Calculated properties

Ca₃Mg₃N₄ (calcium magnesium nitride) in C2, monoclinic
functional: MACE-MPA-0+D3(BJ) (machine-learned potential)
ΔHf: -0.85 eV atom⁻¹

layered perovskite ZnK₂F₄
functional: PET-MAD-S 1.6 (machine-learned potential)
volume per atom: 15.3 Å³ per atom
observed: volume 15.42 Å³/atom (diffraction)

C₂INO in P1̄, triclinic, pressure: 8 GPa
functional: PET-OMat-S+D3(BJ) (machine-learned potential)
remark: without LO-TO splitting
ω_max(Γ): 2259 1/cm

Pd₅Si (palladium silicide) in R32, rhombohedral
functional: HSE06
theoretical E_gap: 0.00 eV

intermetallic LaSc₂Ga₃ in P4/mmm, tetragonal
functional: PBEsol
ΔHf: -0.62 eV atom⁻¹

MoB₃ (molybdenum boride) in R3̄m, rhombohedral
functional: r²SCAN
remark: without LO-TO splitting
ω_max(Γ): 964 1/cm

fluorite-type BaBr₂
functional: HSE06+BSE
lowest direct exciton binding energy: 0.633 eV
n_BSE(589 nm): 1.984
observed: BaBr2 (Pnma): refractive index 1.793 (at 589 nm)

NbMo₄Si (niobium molybdenum silicide) in Amm2, orthorhombic, +1% [001] uniaxial strain
functional: PBEsol
theoretical E_gap: 0.00 eV

Ag2ZnSiS4 in Pc, +3% biaxial strain in the (010) plane
functional: PBEsol
remark: without LO-TO splitting
ω_max(Γ): 496 1/cm

Cd₅Se₄Te in R3m, rhombohedral
functional: r²SCAN
remark: without LO-TO splitting
ω_max(Γ): 196 1/cm

Sc₂PSe in P4/mmm, tetragonal
functional: LDA
ΔHf: -1.72 eV atom⁻¹

famatinite-type Cu₃AsSe₄, +0.8% [001] uniaxial strain
functional: r²SCAN
mean density of states in a window of roughly ±0.2 eV centred on EF: 0.263 states/eV per atom

Au₂SrGeS₂Se₂ in C2, monoclinic
functional: PBEsol
highest phonon frequency at q = 0 for the cell used in the calculation: 359.6 1/cm

antiperovskite SnCa₃O in Pm3̄m, cubic
functional: LAK
ΔHf: -1.71 eV atom⁻¹

K2NiF4-type Ca2SiO4 in I4/mmm, +2% biaxial strain in the (100) plane
functional: PBEsol
theoretical E_gap: 4.22 eV

Sn₃Ge₂C in I4̄m2, tetragonal, [001] axis strained by +2%, remaining dimensions unchanged
functional: revTPSS
mean density of states in a window of roughly ±0.2 eV centred on EF: 0.168 states/eV per atom